First-principles data

Calculations on Al2Se5 in I4/m, No. 87 (+2% axial strain along [100] at fixed cross-section) with evGW0@r2SCAN yield a calculated Eg of 2.69 eV.
Calculations on Ti6N in P-31m, No. 162 ((0001) in-plane biaxial strain of +1.5%) with MS-PBEl yield a calculated Eg of 0.00 eV.
With HSEsol, we obtain for SrC2 in C2/m (on the lattice of CaC2) a calculated Eg of 3.09 eV.
Calculations on CaO2 in Immm, No. 71 ((100) in-plane biaxial strain of -1.5%) with HSE06 hybrid DFT yield a calculated Eg of 4.10 eV.
With HSE06 hybrid DFT, we obtain for MgZr2Sn in I4/mmm, No. 139 a calculated Eg of 0.00 eV.
With mBEEF, we obtain for BaSrCaFeO6 in F-43m, No. 216 a calculated Eg of 0.00 eV.
Calculations on α-Zn2V2O7 with HSE06 hybrid DFT yield a calculated Eg of 4.04 eV.
Calculations on ordered InP0.25As0.25Sb0.5 in Pmm2, No. 25 with r2SCAN meta-GGA (remark: doubtful: the gap is so narrow that the bands may be crossed or inverted) yield a calculated Eg of 0.04 eV.
With HSE06 hybrid DFT, we obtain for Mg3BN3 in P4/mmm, No. 123 ((001) in-plane biaxial strain of +1%) a calculated Eg of 1.14 eV.
With HSE06 hybrid DFT, we obtain for La2Sc3P4As in Imm2 (+1.6% biaxial strain in the (010) plane) a calculated Eg of 0.00 eV.
Calculations on B7NAs6 in R3 with HSE06 hybrid DFT yield a calculated Eg of 2.26 eV.
With rMS-RPBEl, we obtain for AlB5P5As in Pm, No. 6 (uniaxially strained by +1% along [010]) a calculated Eg of 0.19 eV.
With HSE06 hybrid DFT, we obtain for Cd2SPo in I-42d, No. 122 a calculated Eg of 0.74 eV.
With HSE06 hybrid DFT, we obtain for Ti3Mo in Amm2, No. 38 a calculated Eg of 0.00 eV.
With DD-r2SCANH, we obtain for Mg2CdO3 in P-3m1, No. 164 a calculated Eg of 4.91 eV.
Experiment gives SnSe (Pnma) a band gap of 0.9 eV (orthorhombic GeS type). With DFT-LDA, we obtain for orthorhombic SnSe in Pnma, No. 62 a calculated Eg of 0.56 eV.
With PBEsol+DMFT, we obtain for W3TiN4 in Pm, No. 6 a calculated Eg of 0.00 eV.
With MS2, we obtain for ScInS2 in R3m a calculated Eg of 0.47 eV.
With HSEsol, we obtain for TiMo5Si4 in P4/mmm a calculated Eg of 0.00 eV.
With HSE06 hybrid DFT, we obtain for InSnSb in F-43m, No. 216 (in the InSnBi lattice) a calculated Eg of 0.00 eV.
In the lab, unstrained Si (α) shows a band gap of 1.1 eV. Calculations on bct Si in I4/mmm, No. 139 (+1.5% axial strain along [001] at fixed cross-section) with GLLB-SC yield a calculated Eg of 0.55 eV.
Experiment gives Li2PbGeS4 (I-42m) a band gap of 2.41 eV. Calculations on Li2PbGeS4 in I-42m with DFT (PBEsol) yield a calculated Eg of 2.14 eV.
Calculations on InLiSn in F-43m, No. 216 with HSEsol yield a calculated Eg of 0.00 eV.
Calculations on RuSn in P63/mmc, No. 194 with HSE06 hybrid DFT yield a calculated Eg of 0.00 eV.
With DFT-LDA, we obtain for SrIr2O6 in P-31m, No. 162 a calculated Eg of 0.00 eV.
Calculations on ZrTaC2 in P-3m1, No. 164 with r2SCAN meta-GGA yield a calculated Eg of 0.00 eV.
With HSE06 hybrid DFT, we obtain for MgCd2WO6 in R3, No. 146 (at 2.5 GPa) a calculated Eg of 4.06 eV.
Calculations on ordered Mg0.75Zn0.25S0.25Te0.75 in R3m, No. 160 with evGW0@r2SCAN yield a calculated Eg of 3.11 eV.
In experiments on unstrained K (bcc, Im-3m), the band gap is 0 eV (a metal, no gap). Calculations on K in Im-3m, No. 229 ((001) in-plane biaxial strain of +2%) with optPBE-vdW yield a calculated Eg of 0.00 eV.
When LiGaO2 (Pna21) is measured, the band gap is 5.6 eV (powder, optical band gap). With r2SCAN+D3(BJ), we obtain for LiGaO2 in I-42d, No. 122 a calculated Eg of 4.00 eV.
Calculations on FeCu2Ga4 in I4/mmm (-3% biaxial strain in the (100) plane) with HSE06 hybrid DFT yield a calculated Eg of 0.00 eV.
With HSE06 hybrid DFT, we obtain for SrY2P in R-3m, No. 166 a calculated Eg of 0.00 eV.